Computed values

DFT (r2SCAN) predicts that SrPd2As2 in I4/mmm, No. 139 has a mass per unit volume of 7.52 g/cm³, an energy above the convex hull of competing phases of 1 meV/atom, a cohesion energy of 3.99 eV atom⁻¹ and a N(E_F) of 0.37 per eV per atom. hybrid DFT (HSE06) predicts that SrV2O6 in C2/m, No. 12 has a calculated minimum direct energy gap of 4.58 eV. r2SCAN+rVV10 predicts that AcSBr (0001) in P63mc, No. 186 has a specific surface energy of 0.1 J/m². hybrid DFT (HSE06) gives Na2TaNbO6 in R3, No. 146 a calculated energy gap of 4.2 eV. DFT (r2SCAN) gives NiS2 in Pnnm, No. 58 a calculated energy gap of 0.3 eV. Experiment gives NiS2 (cubic pyrite, Pa-3) a band gap of 0.3 eV (300 K, optical studies). r2SCAN+rVV10 gives CaAlTeI3 (001) in P21/m, No. 11 a specific surface energy of 0.1 J/m². r2SCAN+rVV10 predicts that ThNF in R-3m, No. 166 has a V/N of 16 A^3/atom. DFT (r2SCAN) gives LiRh6As4 (10-10) in P-6m2, No. 187 a specific surface energy of 1.4 J/m².